[BLYP] KSbS2 in C2/c, monoclinic, [001]–[010] shear strain: +3.38%: CBM effective mass = 0.50 m0
[PET-MAD-S 1.6 (machine-learned potential)] CsCl-type AlRu, lattice fixed to that of TiRu: Hill-averaged shear modulus GH = 76.36 GPa, modulus of elasticity (Hill average) = 194.2 GPa, C11 = 222.4 GPa, C12 = 101.5 GPa, C44 = 89.29 GPa, ν (Hill average) = 0.272; vs lab value: unstrained AlRu (Pm-3m): shear modulus = 106 GPa (polycrystal, experimental column of Table 8), Poisson's ratio = 0.28 (polycrystal, experimental column of Table 8); unstrained AlRu (B2, Pm-3m): Young's modulus = 267 GPa
[PBEsol] TaCoNiSi2 in I-4m2, tetragonal, lattice fixed to that of HfCoNiSi2: directionally averaged resistivity–mean free path product = 14.51 10⁻¹⁶ Ω m², ρλ figure of merit for basal-plane transport = 17.02 10⁻¹⁶ Ω m², ρ0 × λ (∥ c) = 11.20 10⁻¹⁶ Ω m²
[PBEsol] Cd4S2SeTe in Pm, monoclinic: Hill-averaged shear modulus GH = 15.11 GPa, modulus of elasticity (Hill average) = 41.35 GPa, ν (Hill average) = 0.368, polycrystalline longitudinal elastic wave velocity vl = 3.671 km/s, polycrystalline transverse sound velocity = 1.678 km/s